We ran HSE06@PBE on a (100) slab of ZrO2 (about 7 Å thick) and found that its theoretical energy gap is 5.5 eV.
We ran HSE06@PBE on a (010) slab of fergusonite YNbO4 [C2/c] (10.9 Å film) and found that its theoretical energy gap is 5.4 eV. As measured, bulk YNbO4 (C2/c) has an optical gap of 4.4 eV (luminescence excitation spectrum).
We ran PBE+D3 on a 2D sheet of Bi3SbTe6 [Pm] (2 layers) and found that its theoretical energy gap is 0.5 eV.
We ran PBE0@PBE on a (11-20) slab of LiInO2 [R-3m] (7.9 Å film) and found that its theoretical energy gap is 3.7 eV. In the lab, LiInO2 (I41/amd) shows an optical gap of 4.0 eV (from a Tauc plot, at an unstated temperature, by diffuse reflectance, on a powder).
When a (110) film of TiSnS4 (about 8 Å thick (on the ordered crystal's own axes), with Te for the outermost S) is calculated with HSE06 hybrid DFT, the theoretical energy gap is 0.7 eV.
When the (100) surface of Sc3Al2N5 [C2/m] (8.8 Å film) is calculated with DFT (PBEsol), the theoretical energy gap is 1.0 eV.
When In2ScAlO6 [R3] is calculated with SCAN, the theoretical energy gap is 3.3 eV.
When rhombohedral K2Sn2O3 is calculated with PBE0@PBE, the theoretical energy gap is 2.4 eV.
We ran HSE06 hybrid DFT on TlPbI3 [Cmcm] and found that its theoretical energy gap is 2.9 eV. As measured, it has a band gap of 2.23 eV (powder, 295 K, diffuse reflectance).
When SnGe3C4 [Pm] is calculated with HSE06 hybrid DFT (remark: doubtful: the step to a band edge, which was taken from another method's bands, may not hold here), the theoretical energy gap is 0.6 eV.
We ran HSEsol on In3P2Sb [Imm2] and found that its theoretical energy gap is 0.5 eV.
When B4P3N [P-43m] is calculated with PBE0, the theoretical energy gap is 2.1 eV.
When a (010) slab of HfMoO5 [Cm] (9.6 Å film) is calculated with HSE06@PBE (remark: doubtful: the cells may differ in a second way, such as a distortion that only some of them made, so their differences needn't come from the stated change), the theoretical energy gap is 3.3 eV.
When a (010) slab of PtAuSn8 (about 12 Å thick (on the ordered crystal's own axes)) is calculated with HSE06 hybrid DFT, the theoretical energy gap is 0.0 eV.
We ran RPBE on Zr2AlSb [Pmn21] and found that its theoretical energy gap is 0.0 eV.
When the (001) surface of pyrite FeS2 [Pa-3] (10.6 Å film) is calculated with HSE06 hybrid DFT (remark: doubtful), the theoretical energy gap is 2.1 eV.